When Al4 Ni3(001) surface [C2/m, no. 12] (9.1 Å thick layer) is calculated with LDA, the work function is 4.39 eV.
When a Pd_Ni center in Fe1 Ni1 Pt2 [P4/mmm, no. 123] (substitution level 1/8) is calculated with LDA (remark: not the ground state), the substitution energy is 0.24 eV.
When Ag3 Mg1(100) surface [I4/mmm, no. 139] (4.1 Å thick layer) is calculated with PBE, the work function is 4.21 eV.
When Sn substituting for P (next to 4 Ga) in In2Ga3P5 [Cm] (1 in 15) is calculated with PBE, the lattice constant a is 7.035 Å, the lattice constant b is 20.31 Å, the lattice constant c is 4.048 Å, the mean distance from the doped site to its 4 nearest neighbours is 2.613 Å and the change in volume per atom is 2.593 %.
When Se1 Sn3 Te2(112̄0) surface [P3̄m1, no. 164] (8.9 Å thick layer) is calculated with PBEsol (remark: doubtful: it includes the strain energy of another functional's geometry), the surface energy is 0.39 J/m2.
We ran rev-vdW-DF2 on a Hf_Zr center in Os2 Zr1 [P6₃/mmc, no. 194] (substitution level 1/12) and found that its density of states within about 0.4 eV of the Fermi level is 0.895 states/eV per atom.
We ran PET-OMat-S (machine-learned potential) on a Pb_Ga center (site 1 of 2) in Ga1 In2 N3 [P3m1, no. 156] (substitution level 1/6) and found that its substitution energy is 2.23 eV.
When the (010) surface of In4O3Te3 [Cm] (6.3 Å film) is calculated with PBEsol, the electron affinity is 4.87 eV.
We ran PBEsol on B4 Fe1 Ni3(010) surface [Amm2, no. 38] (7.1 Å thick layer) and found that its surface energy is 2.81 J/m2.
When Bi2 Mn1 Te4 [R3̄m, no. 166] is calculated with r²SCAN, the largest spin moment on one atom is 4.343 μB. Experimentally, it has an ordered moment of 4.04 μB (for Mn, 10 K, neutron powder diffraction).
When a W_Ti center in ordered Hf₀.₇₅Ti₀.₂₅C [Pmmm, no. 47] (substitution level 1/4) is calculated with PBE, the density of states within about 0.4 eV of the Fermi level is 0.194 states/eV per atom.
We ran PBE on Co1 Ru1(001) surface [P2/m, no. 10] (12.7 Å thick layer) (remark: doubtful) and found that its net magnetic moment is 0.48 μB/atom.
We ran r²SCAN+D3(BJ) on ordered In₀.₄Ga₀.₆As(112̄0) surface [R3m, no. 160] (8.2 Å thick layer) and found that its ionization energy is 5.19 eV.
When a Cu_Mg center (site 3 of 3) in Mg2 O3 Zn1 [P6̄m2, no. 187] (substitution level 1/16) is calculated with AM05, the net spin moment of the cell is 1 μB and the largest spin moment on one atom is 0.567 μB.
We ran PBEsol on a Si_As center in ordered NbAs₀.₅P₀.₅ [Imm2, no. 44] (substitution level 1/9) and found that its density of states within about 0.4 eV of the Fermi level is 0.362 states/eV per atom.
We ran PBEsol on a Ga_Si center (site 3 of 3) in ordered Sn₀.₂Si₀.₃Ge₀.₅ [Cm, no. 8] (substitution level 1/9) and found that its lattice constant a is 7.064 Å, its lattice constant b is 4.083 Å, its lattice constant c is 16.93 Å, its mean distance from the doped site to its 4 nearest neighbours is 2.474 Å and its change in volume per atom is -0.052 %.